First-principles data

DFT-HSE06 gives the francium cesium telluride Fr2CsTe2 in R-3m a calculated E_gap of 1.8 eV. DFT-PBE predicts that the lanthanum telluride LaTe2 in P4/nmm has a theoretical density of 6.76 g/cm^3, an energy relative to competing phases of -18 meV atom⁻¹, a cohesive energy of 4.42 eV per atom and a N(EF) of 0.23 per eV per atom. In the lab, it shows a density of 6.82 g/cm³ (Fe2As structure). DFT-PBEsol gives the La-Hg-Ga compound LaHgGa in P6_3/mmc a calculated E_gap of 0.0 eV. HSE06+D3 predicts that RuRb2SF4 in P4/mmm has a theoretical density of 3.49 g/cm^3. DFT-r2SCAN predicts that Ta2ZnB2 in I4/mmm (no spin) has a calculated E_gap of 0.0 eV. the Hubbard-I limit (on PBEsol, with multiplets scaled as the lanthanides' are) predicts that NpCoP in P-6m2 has a valence of the f ion in the Hubbard-I limit of 3 and an energy cost of promoting an electron from the occupied bands into the f states within Hubbard-I of 3.9 eV. DFT-r2SCAN predicts that Ba2La2Co4O11 in Pmmm has a maximum magnetic moment on an individual atom of 2.71 Bohr magnetons, a volume magnetization μ0M of 0.00 T and a lowest energy among non-FM spin configurations, referenced to FM of -119 meV per magnetic atom. r²SCANh gives CdLiBO3 in P-1 a calculated E_gap of 4.0 eV. r²SCAN+U predicts that AgPdCrF6 in P42nm has a maximum magnetic moment on an individual atom of 2.44 Bohr magnetons, a volume magnetization μ0M of 0.00 T and a lowest energy among non-FM spin configurations, referenced to FM of -4 meV per magnetic atom. DFT-r2SCAN gives CeHf3N4 in I4/mmm a total magnetic moment per atom of 0.0 μ_B/atom. HSEsol predicts that Cs2GeI2Cl2 in Fmm2 has a calculated direct gap Eg^dir of 2.94 eV, a calculated band gap with SOC of 2.87 eV, a theoretical density of 4.00 g/cm^3 and an energy relative to competing phases of -14 meV atom⁻¹. r²SCAN+D4 gives LiOH·2H2O in P4mm a theoretical density of 1.34 g/cm^3. r²SCAN+rVV10 predicts that covellite CuS in P6_3/mmc has a total magnetic moment per atom of 0.0 μ_B/atom. DFT-PBE predicts that the potassium copper zirconium sulfide KCuZrS3 in Cmcm has a formation energy from the elements of -1.3 eV per atom. r²SCAN+rVV10 gives Cs3Mo2Br9 in R3m a formation energy from the elements of -1.4 eV per atom. r²SCAN+U+rVV10 predicts that the iron chloride FeCl3 in Pnnm has a calculated direct gap Eg^dir of 1.98 eV. DFT-r2SCAN gives the Sm-Rh-Ga compound SmRh2Ga7 in I4/mmm a theoretical density of 7.77 g/cm^3, an energy relative to competing phases of 85 meV atom⁻¹ and a N(EF) of 0.49 per eV per atom. DFT-PBE predicts that EuPtIn in Pnma has an average volume per atom of 24 Å³/atom. r²SCAN+U predicts that K2Co3V2O10H2 in C2/m has an average volume per atom of 12 Å³/atom. DFT-r2SCAN predicts that UAsN in P4/nmm has a formation energy from the elements of -1.3 eV per atom. r²SCAN+rVV10 gives Tl2CdSnSe4 in C2/c a calculated direct gap Eg^dir of 0.72 eV. When Tl2CdSnSe4 (I-42m) is measured, the band gap is 1.39 eV (optical). DFT-PBE gives the Zr-Ta-Ir compound ZrTaIr2 in P4/mmm a theoretical density of 16.01 g/cm^3, a cohesive energy of 7.92 eV per atom and a N(EF) of 0.85 per eV per atom. DFT-r2SCAN predicts that the iron vanadium oxide Fe2VO4 in Imma has a theoretical density of 5.12 g/cm^3, an energy relative to competing phases of 0 meV atom⁻¹, a cohesive energy of 5.60 eV per atom and a N(EF) of 0.22 per eV per atom. DFT-r2SCAN gives the lutetium yttrium hydride LuY2H4 in Immm a formation energy from the elements of -0.6 eV per atom. r²SCAN+rVV10 predicts that Zr5Sn2Te3S9 in Pm (no spin) has a formation energy from the elements of -1.4 eV per atom. r²SCAN+U with independent particles and r²SCAN+U's gap predicts that the potassium cobalt oxide KCoO2 in I-42d (gap: own, wavelength: 589, thickness: 500) has a high-frequency dielectric constant ε∞ in the independent-particle approximation of 4.90. DFT-r2SCAN gives the scandium platinum germanide ScPt2Ge in Pnma an average volume per atom of 17 Å³/atom. r²SCAN+U gives KCr(C2O4)2·2H2O in C2/m an average volume per atom of 12 Å³/atom. Experimentally, it has a volume of 11.79 Å³/atom (298 K, diffraction). DFT-r2SCAN gives the lithium nickel iron oxide LiNiFeO3 in P3m1 a total magnetic moment per atom of 0.0 μ_B/atom. DFT-r2SCAN gives the titanium vanadium antimonide Ti2VSb in P4_2/mmc (no spin) an average volume per atom of 17 Å³/atom. r²SCAN+D4 predicts that NbTeBr2Cl in P2/c has an average volume per atom of 29 Å³/atom. r²SCAN+U predicts that brannerite-type V2MnO6 (remark: the magnetic order is undecided) has a total magnetic moment per atom of 0.6 μ_B/atom.